First-principles data

compound; symmetry; case; functional; remark; result; experiment
Ag2CuNbSe4; I222; -; DFT (r2SCAN); -; formation energy -0.51 eV atom⁻¹; -
Ba4YMn3O12; #166; -; r²SCAN+U; -; average volume per atom 13.9 Å^3/atom; -
MnFe2O6; #149; -; r²SCAN+U; -; "maximum atomic magnetic moment μ_max 4.00 μB; magnetization 0.14 T; FM stabilisation energy against the most favourable competing order -50.7 meV per magnetic atom"; -
KIF6; #216; -; PBE0; -; calculated band gap 6.03 eV; -
Mn2O3; #15; -; r²SCAN+U+rVV10; -; calculated band gap 1.52 eV; Mn2O3 (ζ, perovskite, P-1): band gap 0.45 eV (direct)
HfCo2Si2; I4/mmm; (001) surface, no spin; DFT (r2SCAN); -; electron work function 3.70 eV; -
Hf3Ni2Ru3B2; #55; -; DFT (r2SCAN); -; formation energy -0.67 eV atom⁻¹; -
HoOF; #186; -; r²SCAN+rVV10; 4f moments left out; total magnetic moment per atom 0.00 μ_B/atom; -
MnFeO3; Pna21; -; r²SCAN+U; -; "calculated density 5.30 g cm⁻³; energy relative to the most stable decomposition products 76 meV per atom"; MnFeO3 (bixbyite, Ia-3): density 4.945 g/cm³
TiTaRe; #107; -; DFT-PBEsol; -; "calculated density 14.51 g cm⁻³; electronic DOS g(E_F) 0.83 per eV per atom"; -
Cs2RbAgI4; #121; -; r²SCAN+rVV10; -; formation energy -1.37 eV atom⁻¹; -
α-CsCrI3; P63/mmc; -; DFT-PBE; -; total magnetic moment per atom 0.80 μ_B/atom; -
V2CN; R-3m; no spin; DFT (r2SCAN); -; average volume per atom 8.8 Å^3/atom; -
perovskite TmCoO3; -; -; DFT-PBE; -; average volume per atom 10.2 Å^3/atom; volume 10.13 Å³/atom (diffraction)
SrNb3O6; #71; -; DFT (r2SCAN); -; total magnetic moment per atom 0.06 μ_B/atom; -
NiCr2S4; #12; -; DFT-PBE; -; formation energy -0.61 eV atom⁻¹; -